* tetragonal HoBiAs2O8 (I-4m2, #119): DFT-r2SCAN κ_ph,a (300 K, r2SCAN BTE) 4.91 W/m-K, lattice contribution to the thermal conductivity along b at 300 K (Boltzmann transport, r2SCAN meta-GGA) 4.91 W/m-K, κ_ph ∥ c (300 K, BTE, r2SCAN) 6.58 W/m-K, phonon mean free path at 50% cumulative lattice thermal conductivity at 300 K (BTE, r2SCAN) 34.6 nm, Tr(κ_L)/3 of the isotopically pure material at 300 K (BTE, r2SCAN functional) 5.48 W/m-K, r2SCAN BTE 4ph share of heat-carrying phonon scattering at T = 300 K 6.9 %
* Ba3Zn3(TeO6)(PO4)2 (P321): DFT-r2SCAN κ_ph,a (300 K, r2SCAN BTE) 1.25 W/m-K, lattice contribution to the thermal conductivity along b at 300 K (Boltzmann transport, r2SCAN meta-GGA) 1.25 W/m-K, κ_ph ∥ c (300 K, BTE, r2SCAN) 2.14 W/m-K, phonon mean free path at 50% cumulative lattice thermal conductivity at 300 K (BTE, r2SCAN) 26.1 nm, Tr(κ_L)/3 of the isotopically pure material at 300 K (BTE, r2SCAN functional) 1.56 W/m-K, r2SCAN BTE 4ph share of heat-carrying phonon scattering at T = 300 K 15.7 %
* chalcopyrite GaCuTe2: r²SCAN+rVV10 κ_ph,a (300 K, r2SCAN BTE) 13.16 W/m-K, lattice contribution to the thermal conductivity along b at 300 K (Boltzmann transport, r2SCAN meta-GGA) 13.16 W/m-K, κ_ph ∥ c (300 K, BTE, r2SCAN) 13.14 W/m-K, phonon mean free path at 50% cumulative lattice thermal conductivity at 300 K (BTE, r2SCAN) 193.6 nm, Tr(κ_L)/3 of the isotopically pure material at 300 K (BTE, r2SCAN functional) 13.42 W/m-K, r2SCAN BTE 4ph share of heat-carrying phonon scattering at T = 300 K 15.9 % [measured: thermal conductivity 5.5 W/(m K) (polycrystal, 97% dense, 300 K, absolute steady-state method), thermal conductivity 6.7 W/(m K) (300 K, less the electrons' part, lattice part)]
* tetragonal CdAg2GeTe4 (I-4, #82): r²SCAN+rVV10 κ_ph,a (300 K, r2SCAN BTE) 0.85 W/m-K, lattice contribution to the thermal conductivity along b at 300 K (Boltzmann transport, r2SCAN meta-GGA) 0.85 W/m-K, κ_ph ∥ c (300 K, BTE, r2SCAN) 0.80 W/m-K, phonon mean free path at 50% cumulative lattice thermal conductivity at 300 K (BTE, r2SCAN) 29.6 nm, Tr(κ_L)/3 of the isotopically pure material at 300 K (BTE, r2SCAN functional) 0.84 W/m-K, 4-phonon to total scattering rate ratio τ_4ph⁻¹/τ_tot⁻¹ for heat-carrying modes at 300 K (r2SCAN with dispersion correction) 28.1 %